DFT results

According to B3LYP, LuMnO3 (lutetium manganite) (space group #185) has a bulk modulus K of 168 GPa. At the r²SCAN+D4 level, BaFeF4 (space group #36) shows an enthalpy of formation of -3.31 eV per atom. According to optB88-vdW, PrNi (space group #63) has a lattice parameter a of 3.849 Å, a lattice parameter b of 10.611 Å and a lattice constant c of 4.349 Å. When PrNi (Cmcm) is measured, a = 3.831, b = 10.543, c = 4.369 Å (diffraction, on the paper's own axes). At the DFT-PBEsol level, olivine dicobalt silicate shows an enthalpy of formation of -1.53 eV per atom. Measurements on it find a formation enthalpy of -353 kcal/mol (single crystal, 298 K). According to r²SCAN, at 300 K with vibrations, CeCu2Si2 (space group I4/mmm) has an average volume per atom of 16.6 Å³ per atom. Experiment gives CeCu2Si2 (I4/mmm) a volume of 16.59 Å³/atom (198 K, diffraction). According to DFT-r2SCAN, LaOs2 (space group P63/mmc) has an average volume per atom of 19.2 Å³ per atom. Measurements on LaOs2 (Fd-3m) find a volume of 19.29 Å³/atom (diffraction). At the OFR2 level, Nb5Ga3 (space group #140) shows an average volume per atom of 16.6 Å³ per atom. When it is measured, the volume is 16.78 Å³/atom (diffraction). According to CAM-B3LYP, sulvanite copper niobium selenide (space group #215) (based on the r2SCAN crystal structure) has a computed direct gap E_g^dir of 5.40 eV. When it is measured, the smallest direct gap is 2.45 eV (powder, optical absorption). According to PBEsol, at 300 K with vibrations, on the crystal relaxed again in that, Fe2As (space group P4/nmm) has an average volume per atom of 12.3 Å³ per atom. As measured, it has a volume of 13.10 Å³/atom (diffraction). At the r²SCAN0 level, NaBrO3 (space group P213) shows a computed bandgap energy of 7.68 eV. As measured, it has an optical gap of 4.85 eV (single crystal, fundamental absorption, indirect transitions, optical absorption). At the DFT (LDA) level, magnesite (MgCO3) (space group R-3c) shows a bulk modulus K of 126 GPa. In experiments on it, the bulk modulus is 111 GPa (magnesite, single crystal, K0' = 4, high-pressure X-ray diffraction). According to rVV10, Cs2Ag2TiS4 (space group P42/mcm) has a computed bandgap energy of 1.51 eV. Experiment gives Cs2Ag2TiS4 (P42/mcm) a band gap of 2.44 eV (optical absorption). At the r²SCAN+D3 level, TlCr5Se8 (space group #12) (remark: D3 may have made this false) shows an enthalpy of formation of -0.86 eV per atom. According to DFT-HSE06, Ba5Ta4O15 (space group P-3m1) has a lattice parameter a of 5.785 Å and a lattice constant c of 11.854 Å. In experiments on Ba5Ta4O15 (P-3m1), a = 5.789, c = 11.82 Å (298 K, diffraction). At the DFT-r2SCAN level, wurtzite zinc monoxide (geometry optimized at the r²SCAN+rVV10 level) (remark: of the electrons alone, at long wavelengths) shows a n of 2.09 and a birefringence Δn of 0.0144. Experimentally, it has a refractive index of 2.1 (at 450 nm) and a size of the birefringence of 0.016 (hexagonal, at 589 nm). At the r²SCANh level, InBr (indium monobromide) (space group #63) (remark: of the electrons alone, at long wavelengths) shows a n of 2.53 and a birefringence Δn of 0.238. According to DFT-r2SCAN, NaBa4Sb3O12 (space group #229) has an average volume per atom of 14.3 Å³ per atom. When NaBa4Sb3O12 (Im-3m) is measured, the volume is 14.18 Å³/atom (298 K, diffraction). At the DD-r²SCANH with spin-orbit coupling level, Ga2Sn2S5 (space group #33) (based on the r2SCAN crystal structure) shows a computed direct gap E_g^dir of 2.64 eV. At the r²SCANh level, Cs2Ba3(P2O7)2 (space group P212121) (on the r2SCAN structure) shows a computed bandgap energy of 6.38 eV. According to optB88-vdW, HoAu2 (space group #139) has an average volume per atom of 20.8 Å³ per atom. In the lab, it shows a volume of 20.15 Å³/atom (diffraction). According to r²SCAN+D3, orthorhombic europic fluoride has an average volume per atom of 12.6 Å³ per atom. Experiment gives it a volume of 12.74 Å³/atom (diffraction). According to optB86b-vdW, YCl3 (yttrium trichloride) (space group #12) has an average volume per atom of 29.8 Å³ per atom. In experiments on it, the volume is 31.05 Å³/atom (diffraction). According to PBE0, chalcopyrite magnesium silicon diphosphide has an enthalpy of formation of -0.51 eV per atom. At the r²SCAN-L level, Ca2Ge (dicalcium germanide) (space group #62) shows an enthalpy of formation of -0.69 eV per atom. At the r²SCANh level, α-stannous sulfide shows a high-frequency dielectric constant ε_∞ of 10.3. In experiments on it, the electronic permittivity is 19 (single crystal, along b, 300 K, oscillator fit to polarised far-infrared reflectivity). According to HSEsol, L12 FePt3 (space group Pm-3m) has a magnetic moment per atom of 1.34 Bohr magnetons per atom. In the lab, Fe0.25Pt0.75 (alloy, Fm-3m) shows a saturation moment per atom of 0.94 μB (4.2 K, magnetization). According to DFT (LDA), KV4O10 (space group #63) has a spin magnetic moment μ_S on the vanadium atom of 0.00 μB. According to r²SCAN0, CdI2-type cobaltous bromide has a spin magnetic moment μ_S on the cobalt atom of 2.73 μB. As measured, it has an ordered moment of 2.8 μB (for Co, neutron diffraction). According to revPBE, 1T-titanium disulphide (remark: it relaxed far from the starting structure) has an average volume per atom of 29.2 Å³ per atom. In experiments on it, the volume is 18.96 Å³/atom (diffraction). At the LAK level, fluorite cadmium difluoride shows an isotropic modulus of rigidity of 37.9 GPa, an orientation-averaged Young's modulus of 102 GPa, an effective isotropic Poisson ratio of 0.352, a C11 of 194 GPa, a C12 of 76.5 GPa and a C13 of 76.5 GPa. In experiments on it, the shear modulus is 33 GPa, the Poisson's ratio is 0.36 (fluorite, 295 K, Hill average of single-crystal constants, ultrasonic pulse), the C11 is 182.7 GPa and the C12 is 66.2 GPa (fluorite, single crystal, 295 K). At the r²SCAN+rVV10, corrected for spin-orbit coupling level, BiSbTeSe2 (space group R3m) shows an enthalpy of formation of -0.27 eV per atom. According to rVV10, LiF (lithium fluoride) (space group #225) has a computed direct gap E_g^dir of 8.84 eV. When it is measured, the band gap is 13.6 eV (direct, at zone centre).